crystal  symmetry  case  functional  remark  result  measured
tetragonal CaGaSiZn2  I-4m2  -  HSEsol  -  calculated band gap 0.00 eV  -
Zr2Si  I4/mcm  In substituting for Si, 1 in 8  DFT (PBEsol)  -  density of states within about 0.4 eV of the Fermi level 0.675 states/eV per atom  -
monoclinic GaInS2  C2/c  -  WC  -  elastic Debye temperature 189.9 K  -
SiGeC3  Cm  -  vdW-DF3-opt1  doubtful: it includes the strain energy of another functional's geometry  energy of mixing from Si2C3 and Ge2C3 in the Cm structure -2.530 meV/atom  -
tetragonal CdPb4S5  I4  (110)-oriented surface, 12.9 Å thick film  HISS  -  electron affinity 2.88 eV  -
hexagonal AlC2Nb4Zn  P-6m2  oxygen substitutional on carbon, 1 of 8 replaced  DFT (r2SCAN)  -  substitution energy -1.38 eV  -
MoSi2-type Ti2Pd  I4/mmm  Pt substituting for Pd, 5.56% Pt  TASK  -  density of states within about 0.4 eV of the Fermi level 0.606 states/eV per atom  -
hexagonal SrTe  P63/mmc  (10-10)-oriented surface, 15.9 Å thick film  HISS+SOC  -  calculated band gap 2.65 eV  bulk SrTe (Fm-3m): smallest direct gap 3.6 eV (optical spectroscopy)
hexagonal GaMgZn  P-6m2  lithium substitutional on zinc, 1 of 12 replaced  DFT (r2SCAN)  -  density of states within about 0.4 eV of the Fermi level 0.269 states/eV per atom  -
Cu4Ge2Mn3  -  (10-10) slab, ~12 Å thick, indexed on the ordered crystal's axes, outermost Cu replaced by Au  DFT (r2SCAN)  -  magnetic moment 1.23 μB/atom  -
tetragonal PtZn3  I4/mmm  (100)-oriented surface, 5.7 Å thick film  hybrid DFT (HSE06)  -  calculated band gap 0.00 eV  -
Mg15Si  P-6m2  neutral Mg vacancy (site 2 of 5), 48-atom cell, Si-rich  DFT (r2SCAN)  -  formation energy 0.89 eV  -